| Crystal | Space group | System | expt. | Functional | Remark | Work function [eV] |
|---|---|---|---|---|---|---|
| Ir2P | - | slab model of the (111) surface, approx. thickness 10 Å, Ru instead of the outermost Ir | - | optB88-vdW | - | 4.95 |
| tetragonal ZrAl3(1 0 0) surface | - | 10.0 Å thick layer | ZrAl3 (phase not stated): work function 3.31 eV (1400 K, approximate) | GGA-PBEsol | - | 4.33 |
| L12 PdCu3(1 1 1) surface | - | 6.3 Å thick layer | - | GGA-PBEsol | - | 5.09 |
| delafossite CuRhO2(10-10) surface | R-3m, #166 | 5.3 Å thick layer | - | GGA-PBE | - | 4.95 |
| rhombohedral HfNbC2(10-10) surface | R-3m, #166 | 5.5 Å thick layer | - | GGA-PBEsol | - | 4.06 |
| cubic LaO(1 1 0) surface | Fm-3m, #225 | 10.8 Å thick layer | - | RPBE | - | 2.56 |
| Li | - | (110) film, about 10 Å thick, with Ag for the outermost Li | - | GGA-PBE | - | 3.91 |
| YIn3 | - | (111) film, about 10 Å thick, with Tl for the outermost In | - | WC | - | 3.68 |
| orthorhombic Hf4ZrN5(0 1 0) surface | Immm, #71 | 4.5 Å thick layer | - | r²SCAN | - | 2.78 |
| orthorhombic NiZnSn8(1 0 0) surface | C222, #21 | 6.5 Å thick layer | - | GGA-PBEsol | - | 4.03 |
| rhombohedral ScTaC2(11-20) surface | R-3m, #166 | 7.9 Å thick layer | - | GGA-PBEsol | - | 3.94 |
| hexagonal YGa2(11-20) surface | P6/mmm, #191 | 10.6 Å thick layer | - | GGA-PBEsol | - | 4.36 |
| monoclinic InSbTe3 | C2/m, #12 | two-dimensional crystal, 1-layer slab | - | LDA | doubtful | 5.20 |
| trigonal PdCo2Si6(10-11) surface | P-3m1, #164 | 6.2 Å thick layer | - | LDA | - | 5.20 |
| 1T-NiTe2 | P-3m1 | (10-10) surface, 10.0 Å film | NiTe2 (P-3m1): work function 4.5 eV (single crystal, (0001) face, 300 K, low-energy cutoff in two-photon photoemission) | LDA | - | 4.98 |
| rutile VO2(0 0 1) surface | - | 7.1 Å thick layer | VO2 (P21/c): work function 4.81 eV | GGA-PBE | - | 4.80 |
| beta-tin-type InSb | I-4m2 | (100) surface, 5.8 Å film | InSb (F-43m): work function 4.77 eV (300 K, photoelectric emission) | PBEsol+D3(BJ) | - | 4.41 |
| rhombohedral LuScSbBi(11-20) surface | R3m, #160 | 8.6 Å thick layer | - | GGA-PBE | - | 4.04 |
| rhombohedral RhPt(11-20) surface | R-3m, #166 | 9.7 Å thick layer | - | BLYP | - | 4.57 |
| tetragonal MoNi(1 1 0) surface | P4/mmm, #123 | 9.2 Å thick layer | - | GGA-PBEsol | - | 4.36 |
| InBi | - | slab model of the (100) surface, thickness ≈ 10 Å | - | LDA | - | 4.18 |
| orthorhombic HfTiSi4(0 1 0) surface | Amm2, #38 | 7.2 Å thick layer | - | GGA-PBEsol | - | 4.54 |
| hexagonal HfZrC2(11-20) surface | P-6m2, #187 | 6.7 Å thick layer | - | PW91 | - | 3.05 |
| C38-type MnAlGe(1 0 0) surface | - | 9.6 Å thick layer | - | GGA-PBEsol | - | 4.64 |
| Y3Ag2 | - | slab model of the (100) surface, approx. thickness 8 Å, Au instead of the outermost Ag | - | LDA | - | 3.60 |
| orthorhombic WP2(0 1 0) surface | Cmc2_1, #36 | 22.3 Å thick layer | - | GGA-PBE | - | 4.96 |
| Mo2S3Se | - | P substituting for S (site 2 of 3) in a sheet, 16.7% P | - | r²SCAN | doubtful | 5.74 |
| hexagonal WSn2(0001) surface | P6_222, #180 | 12.5 Å thick layer | - | GGA-PBE | - | 4.18 |
| hexagonal Co6MoSi6(10-11) surface | P6/mmm, #191 | 7.3 Å thick layer | - | GGA-PBE | - | 4.95 |
| orthorhombic IrPdSi2(1 0 0) surface | Pmn2_1, #31 | 8.7 Å thick layer | - | RPBE | - | 4.65 |
| CuAl2S4 | - | two-dimensional crystal | - | AM05 | doubtful | 6.71 |
| GeSb2Te4 | R3m | sheet, 2 layers | - | LAK | doubtful | 4.03 |